Zr3HfO8 (C222) (+1.5% equibiaxial strain in (100)) was studied in PBE, where its volume equals 14.7 Å³/atom.

Within rev-vdW-DF2, IF3 (iodine trifluoride) (Cmc21) (remark: doubtful) is found to have a volume of 17.8 Å³/atom.

Within PBEsol+D3, zinc-blende gallium(III) phosphide is found to have a volume of 20.2 Å³/atom. Experiment gives it a volume of 20.24 Å³/atom (diffraction).

GeSi2O6 (C222) (uniaxially strained by +1.5% along [010]) was studied in PBEsol, where its volume equals 14.7 Å³/atom.

AgIn (C2/m) (+3% biaxial strain in the (001) plane) was studied in LDA, where its volume equals 20.1 Å³/atom.

HgBaF2Cl2 (R-3m) was studied in PBEsol, where its volume equals 25.0 Å³/atom.

Within LDA, Li2KPS4 (I-42m) is found to have a volume of 19.9 Å³/atom.

δ-Pd2Al3 was studied in MACE-MPA-0 (machine-learned potential), where its volume equals 16.2 Å³/atom.

Within PBEsol, diamond cubic silicon (Fd-3m) is found to have a volume of 20.0 Å³/atom. Experimentally, it has a volume of 20.02 Å³/atom (diffraction).

Within PBE+U, WFeSr4O8 (Cmmm) is found to have a volume of 14.8 Å³/atom.

Within PET-MAD-S 1.6 (machine-learned potential), SnCs2Br3I3 (R3m) (-2% equibiaxial strain in (11-20)) is found to have a volume of 40.2 Å³/atom.

NbMo2TiS8 (P3m1) was studied in GFN1-xTB (tight binding), where its volume equals 17.2 Å³/atom.

KAuF4 (potassium tetrafluoroaurate) (I4/mcm) was studied in PBE, where its volume equals 18.6 Å³/atom. Measurements on it find a volume of 17.01 Å³/atom (diffraction).

Within PET-MAD-S 1.6 (machine-learned potential), Al5In3Sb8 (P3m1) is found to have a volume of 31.5 Å³/atom.

CuCo7Ta4 (C2/m) was studied in EAM (force field), where its volume equals 13.1 Å³/atom.

cubic titania (Fm-3m) (under 6 GPa) was studied in Buckingham (force field), where its volume equals 9.1 Å³/atom. Experiment gives TiO2 (P42/mnm) at ambient pressure a volume of 10.39 Å³/atom (300 K, diffraction).

Within PBE, Ta2LuAlO8 (P2) is found to have a volume of 11.5 Å³/atom.

Within PBEsol, Al3In2N2As3 (R3m) is found to have a volume of 19.4 Å³/atom.

Within PBE, Sn3GeSi (R3m) (-2% biaxial strain in the (0001) plane) is found to have a volume of 29.6 Å³/atom.

Within MACE-MPA-0 (machine-learned potential), ScTaO4 (scandium tantalate) (P-4m2) is found to have a volume of 10.8 Å³/atom.

Within CHGNet 0.3.0 (machine-learned potential), TiFeLa2O6 (P4/mmm) is found to have a volume of 12.4 Å³/atom.

SnSi7Ge8 (Pm) (-1% equibiaxial strain in (100)) was studied in PBEsol, where its volume equals 21.7 Å³/atom.

Within Stillinger-Weber (force field), Hg5S3SeTe (R3m) (-3% equibiaxial strain in (0001)) is found to have a volume of 26.3 Å³/atom.

rock-salt potassium hydride was studied in PBE, where its volume equals 23.1 Å³/atom. Measurements on KH (Fm-3m) find a volume of 23.15 Å³/atom (diffraction).

Within r2SCAN, SnSi5 (P3m1) is found to have a volume of 22.3 Å³/atom.

Within MACE-MPA-0 (machine-learned potential), NiPtRb4H4 (P4/mmm) is found to have a volume of 23.9 Å³/atom.

Within PBE, HfSnSe4 (Cmmm) is found to have a volume of 27.5 Å³/atom.

Bi2GaTl (P4/mmm) was studied in PET-MAD-S 1.6 (machine-learned potential) (remark: doubtful: it relaxed to a cell whose proportions differ from the given one's by over 8%), where its volume equals 28.5 Å³/atom.

Within PET-OMat-S (machine-learned potential), BiInAu10 (C2) (-0.5% equibiaxial strain in (100)) is found to have a volume of 19.2 Å³/atom.

CuIn2O4 (I4/mmm) was studied in PBEsol, where its volume equals 11.5 Å³/atom. Experiment gives it a volume of 13.51 Å³/atom (diffraction).

Ti3HfO8 (Cm) (+3.6% equibiaxial strain in (001)) was studied in MACE-MPA-0 (machine-learned potential), where its volume equals 13.5 Å³/atom.

Within PBE, ScLaF6 (P2/m) is found to have a volume of 15.2 Å³/atom.